Computed values

We ran DFT (PBEsol) on Co2O6PbZr (P4/mmm) (with the lattice vectors of BaCo2ZrO6) and found that its calculated band gap is 0.00 eV.
We ran rVV10 on OSn (Pmn21) (-3% equibiaxial strain in (010), other strain components zero) and found that its calculated band gap is 1.29 eV. Experimentally, unstrained OSn (P4/nmm) has a band gap of 0.7 eV.
When AuGaSSe (I212121) is calculated with PW91, the calculated band gap is 0.00 eV.
We ran r²SCAN+D3(BJ) on Ga2NP (P-6m2) (remark: doubtful: the gap is so narrow that the bands may be crossed or inverted) and found that its calculated band gap is 0.02 eV.
We ran rev-vdW-DF2 on IK (Cmcm) and found that its calculated band gap is 3.46 eV. As measured, IK (rocksalt, Fm-3m) has a band gap of 6.0 eV.
When Hg2STe (R3m) (on the lattice of Cd2STe) is calculated with DFT-LDA, the calculated band gap is 0.00 eV.
We ran DFT (PBEsol) on melilite-type Ba2CoO7Si2 (sheared by +3% between the [110] and [001] axes) (remark: doubtful) and found that its calculated band gap is 0.53 eV.
When GeN8Si5 (Pm) is calculated with DFT (PBEsol), the calculated band gap is 3.87 eV.
When GeSiCSn (Cm) (+1.5% biaxial strain in the (001) plane, other dimensions held) is calculated with DFT (r2SCAN), the calculated band gap is 0.00 eV.
When a sheet of InGaSSe (-1.5% biaxial strain in its plane) is calculated with DFT (PBEsol), the calculated band gap is 1.29 eV.
We ran HSE03 on HfO6Pb2Ru (I4/m) and found that its calculated band gap is 0.00 eV.
We ran HSE06@PBE on GeSi3C4 (P3m1) (-0.75% biaxial strain in the (0001) plane) and found that its calculated band gap is 2.88 eV.
We ran DFT (r2SCAN) on Mn3Pt (P-4m2) (-2.25% (001) biaxial strain) and found that its calculated band gap is 0.00 eV. Experiment gives unstrained Mn3Pt (cubic L1_2, Pm-3m) a band gap of 0 eV (metallic, no gap).
When GaIn3N4 (Pm) (-2% (001) biaxial strain) is calculated with DFT (r2SCAN), the calculated band gap is 0.38 eV.
When Al3As4In (P-43m) is calculated with revPBE+SOC, the calculated band gap is 1.35 eV.
When Hf2S6Ti (C2/m) is calculated with LAK, the calculated band gap is 0.90 eV.
We ran WC on Ag2AuIn2Ni (P3m1) and found that its calculated band gap is 0.00 eV.
When SbFeO2F2 (C2/c) (at 6 GPa) is calculated with HSE03, the calculated band gap is 2.05 eV.
We ran WC on NiO2Pt (R-3m) (remark: not the ground state) and found that its calculated band gap is 0.00 eV.
We ran DFT (PBE) on MnN (I-4m2) (-1.5% biaxial strain in the (001) plane) and found that its calculated band gap is 0.00 eV.
When rock-salt PbTe (Fm-3m) (+1% biaxial strain in the (001) plane, other dimensions held) is calculated with GW (G0W0 from PBEsol), the calculated band gap is 1.09 eV. Experimentally, unstrained PbTe (cubic, Fm-3m) has a band gap of 0.31 eV (298 K).
When Cl6PRbSn2 (P4/mmm) (-1.2% (100) biaxial strain) is calculated with DFT (PBE), the calculated band gap is 0.00 eV.
When NbRu (R-3m) is calculated with LAK, the calculated band gap is 0.00 eV.
When C (Fd-3m) (+0.5% biaxial strain in the (111) plane) is calculated with DFT (PBEsol), the calculated band gap is 3.99 eV. As measured, unstrained C (diamond, Fd-3m) has a band gap of 5.5 eV (300 K).